First-principles data

According to r2SCAN+D3(BJ), C13H9NSe (P212121) has a unit cell dimension a of 5.797 angstrom, a unit-cell parameter b of 8.732 angstrom, a unit cell dimension c of 19.88 angstrom, a ρ_calc of 1.704 g/cm^3, a mean nearest-neighbour distance of 1.175 angstrom and a minimum distance from C to its nearest neighbors of 1.081 angstrom. Measurements on it find a = 5.888, b = 8.761, c = 20.308 Å (163 K, diffraction, on the paper's own axes).